Simulation summary

crystal	symmetry	case	theory	remark	result	lab value
GaCa$_{2}$Si	Amm2	-	DFT-r2SCAN	-	magnetic moment 0.0 μB per atom	-
Al$_{2}$Ca$_{2}$SrO$_{6}$	R-3m	-	r2SCAN+rVV10	-	magnetic moment 0.0 μB per atom	-
Fe$_{7}$V$_{2}$	P-3m1	-	DFT-r2SCAN	-	largest atomic moment 2.67 μB; magnetisation 1.43 T; size of the spin polarisation at Fermi level 6 %	-
Hf$_{3}$C$_{2}$As (0001) surface	P6$_{3}$/mmc	-	DFT-r2SCAN	-	adsorption energy of F by r2SCAN -2.825 eV	-
NiPdP	P-62m	-	DFT-r2SCAN	-	formation energy -0.5 eV per atom	-
MnFe64Si63	Pm-3m	no spin	DFT-r2SCAN	-	density 6.91 g/cm³; cohesive energy 4.91 eV/atom; states at Fermi level 0.179 per eV per atom	-
ZrBaTeO$_{6}$	P-31c	-	PBEsol ΔSCF, scaled to measurement	-	estimated energy of Ce³⁺'s lowest 4f-5d absorption 3.90 eV	-
Cd$_{2}$Hg$_{2}$MgTe$_{5}$	I-4m2	oxygen interstitial defect (O$_{\mathrm{i}}$)	r2SCAN+rVV10	-	binding energy of one added O atom 1.27 eV; volume that one added O atom takes up 3.3 Å³; change of the cell's net moment with one O atom added 0.00 μB	-
MgGa2SnN4	I-42m	-	DFT-r2SCAN	-	density 5.58 g/cm³; energy above competing phases 43 meV/atom; cohesive energy 4.24 eV/atom	-
W$_{17}$ZrSe$_{36}$	P-6m2	-	DFT-HSE06	-	calculated band gap 0.0 eV	-
Ho$_{2}$TeS$_{2}$	P-3m1	-	DFT-HSE06	4f levels left out	calculated band gap 2.4 eV	-
ZnCaSi$_{3}$O$_{8}$	P-1	-	DFT-r2SCAN	-	volume 13 Å³ per atom	volume 12.99 Å³/atom (293 K, diffraction)